DFT results

Within mBJ, ZrSiC₂ [P3m1, trigonal] is found to have a calculated maximum gap around the Fermi energy of 1.345 eV and a calculated energy gap between occupied and unoccupied states of 1.345 eV.
GeSi₂N₄ [P2₁/m, monoclinic] was studied in PBEsol+D3(BJ), where its calculated maximum gap around the Fermi energy equals 3.681 eV and its calculated energy gap between occupied and unoccupied states equals 3.681 eV.
Within HSE06@PBE, Te substituting for S in PtSnS [P213] (1 in 8) is found to have a calculated maximum gap around the Fermi energy of 0.888 eV and a calculated energy gap between occupied and unoccupied states of 0.888 eV.
Within r2SCAN, novgorodovaite (CaCH₂O₃Cl) is found to have a calculated maximum gap around the Fermi energy of 4.019 eV and a calculated energy gap between occupied and unoccupied states of 4.019 eV.
Within rSCAN, the neutral point defect V(S) in Mg₄SSe₂Te [Cm, monoclinic] (32-atom supercell) is found to have a calculated maximum gap around the Fermi energy of 2.086 eV and a calculated energy gap between occupied and unoccupied states of 2.086 eV.
Within HSEsol, the neutral point defect As(In) in In₂Ga₂P₃As [Cmm2, orthorhombic] (32-atom supercell) is found to have a calculated maximum gap around the Fermi energy of 0.650 eV and a calculated energy gap between occupied and unoccupied states of 0.650 eV.
Within PBE+D3(BJ), the point defect Te(Se) (1-fold site) in AgP₂BiSe₆ [R3̄, rhombohedral] (1 of 24 replaced) is found to have a calculated maximum gap around the Fermi energy of 1.042 eV and a calculated energy gap between occupied and unoccupied states of 1.042 eV. Experimentally, undoped AgP2BiSe6 (R-3) has a band gap of 1.44 eV (single crystal, optical transmission).
The point defect Mo(W) in tungstic oxide (WO₃) [P4̄2₁m, tetragonal] (1 of 8 replaced) was studied in rSCAN, where its calculated maximum gap around the Fermi energy equals 1.498 eV and its calculated energy gap between occupied and unoccupied states equals 1.498 eV. When undoped WO3 (P21/c) is measured, the band gap is 2.7 eV (indirect).
Within HSE06, Ge₃Si₃N₈ [R3, rhombohedral] is found to have a calculated maximum gap around the Fermi energy of 4.661 eV and a calculated energy gap between occupied and unoccupied states of 4.661 eV.
Within HSE03, the point defect P(S) (site 1 of 4) in gallium monosulfide (GaS) [P6₃mc, hexagonal] (1 of 24 replaced) is found to have a calculated maximum gap around the Fermi energy of 1.266 eV, a calculated energy gap between occupied and unoccupied states of 0.000 eV and a maximum local spin moment of 0.225 μB. In experiments on undoped GaS (P63/mmc), the band gap is 2.55 eV (derivative of transmittance and reflectance spectra).
Within PBEsol, a neutral K vacancy in K2PdCl4 [P4/mmm] (28-atom cell) is found to have a calculated maximum gap around the Fermi energy of 1.526 eV and a calculated energy gap between occupied and unoccupied states of 0.000 eV. When undoped K2PdCl4 (P4/mmm) is measured, the optical gap is 1.83 eV (single crystal, 8 K, optical absorption).
CdZn₃Se₂Te₂ [Pm, monoclinic] was studied in PBEsol, where its calculated maximum gap around the Fermi energy equals 0.554 eV and its calculated energy gap between occupied and unoccupied states equals 0.554 eV.
The point defect Br(S) in Sn₂SSe₃ [P2/m, monoclinic] (1 of 4 replaced) was studied in LDA, where its calculated maximum gap around the Fermi energy equals 0.374 eV and its calculated energy gap between occupied and unoccupied states equals 0.000 eV.
Within r2SCAN, the neutral point defect V(O) in rock salt baria (32-atom supercell) (remark: doubtful: the moment doesn't fit the electron count, so bands are partly filled on this k-mesh) is found to have a calculated maximum gap around the Fermi energy of 1.326 eV and a calculated energy gap between occupied and unoccupied states of 0.000 eV. Measurements on undoped BaO (rocksalt, Fm-3m) find a band gap of 4.0 eV.
Within HSE06@PBE, Mg substituting for Ca in Ca2SiCO6 [R32] (1 in 8) is found to have a calculated maximum gap around the Fermi energy of 5.755 eV and a calculated energy gap between occupied and unoccupied states of 5.755 eV.
Within HSE03, H substituting for O (6-fold site) in BaTiO3 [Cmm2] (under +2.4% of biaxial strain in the (110) plane, 1 in 18) (remark: doubtful: the moment doesn't fit the electron count, so bands are partly filled on this k-mesh) is found to have a calculated maximum gap around the Fermi energy of 3.047 eV, a calculated energy gap between occupied and unoccupied states of 0.000 eV, a total spin magnetic moment of the cell of 0.504 μB and a maximum local spin moment of 0.181 μB. Experiment gives BaTiO3 (perovskite) a band gap of 3.2 eV (approximate, undoped).